At the hybrid DFT (HSE06) level, Se2TeY2 (C2/m) shows a calculated band gap of 1.34 eV. According to AM05, the AlTi2W(110) surface (Fm-3m) (4.5 Å slab) has a calculated band gap of 0.00 eV. According to hybrid DFT (HSE06), the scandium monotelluride(110) surface (P4/nmm) (11.3 Å slab) has a calculated band gap of 0.00 eV. At the HSE12s level, the AgCo2Cu(11-20) surface (R3m) (3.9 Å slab) shows a calculated band gap of 0.00 eV. At the HISS level, Co3La4NiO10 (P-1) shows a calculated band gap of 3.23 eV. According to DFT (PBEsol), Cu2GeSSe2 (Cm) has a calculated band gap of 0.00 eV. According to hybrid DFT (HSE06), the Hf2N4NbV(010) surface (Cm) (7.8 Å slab) has a calculated band gap of 0.00 eV. At the HSE03 level, ScHfIr2 (Cmmm) shows a calculated band gap of 0.00 eV. At the hybrid DFT (HSE06) level, Ag2AuBi2FrK2 (C2/m) shows a calculated band gap of 1.41 eV. At the hybrid DFT (HSE06) level, the (010) surface of Lu2S2Te (Immm) (7.8 Å film) shows a calculated band gap of 2.78 eV. According to BEEF-vdW, the La6NO5(010) surface (C2/m) (16.3 Å slab) has a calculated band gap of 0.00 eV. According to hybrid DFT (HSE06), the AlPtRuZn(110) surface (F-43m) (12.7 Å slab) has a calculated band gap of 0.00 eV. According to hybrid DFT (HSE06), the lanthanum vanadate(001) surface (I41/a) (8.9 Å slab) has a calculated band gap of 4.57 eV. In experiments on LaVO4 (P21/c), the optical gap is 3.4 eV (roughly, from a Tauc plot that assumes an indirect gap, at room temperature, by diffuse reflectance, on a polycrystal). According to DFT (r2SCAN), Fe4Pt4Pd2Mn5Ni (P2/m) (remark: not the ground state; doubtful: it relaxed to a cell whose proportions differ from the given one's by over 8%) has a calculated band gap of 0.00 eV. At the PBEsol+DMFT level, the (110) surface of NbW3 (Fm-3m) (4.5 Å film) shows a calculated band gap of 0.00 eV. According to hybrid DFT (HSE06), the Al4AuPd(101) surface (P4/mmm) (13.7 Å slab) has a calculated band gap of 0.00 eV. At the hybrid DFT (HSE06) level, the Cl2H2MgO(001) surface (Pnma) (11.3 Å slab) shows a calculated band gap of 3.74 eV. According to PBEsol+D3, the (11-20) surface of MgZnS2 (P3m1) (9.7 Å film) has a calculated band gap of 2.80 eV. According to DFT (r2SCAN), the Ag2F8PdSn(110) surface (P-1) (3.7 Å slab) has a calculated band gap of 1.47 eV. According to hybrid DFT (HSE06), the (100) surface of YPdAs2 (P4/nmm) (12.0 Å film) has a calculated band gap of 0.00 eV. At the hybrid DFT (HSE06) level, Cs2FeH6Mg (P-3m1) shows a calculated band gap of 3.56 eV. According to hybrid DFT (HSE06), the AlCa4Zn(110) surface (P4/mmm) (5.2 Å slab) has a calculated band gap of 0.00 eV. At the hybrid DFT (HSE06) level, the PSr2(001) surface (Fd-3m) (9.3 Å slab) shows a calculated band gap of 0.00 eV. According to hybrid DFT (HSE06), lanthanum niobate (Cmc21) has a calculated band gap of 4.52 eV. As measured, LaNbO4 (monoclinic fergusonite, C2/c) has a band gap of 4.35 eV (powder, UV-vis diffuse reflectance).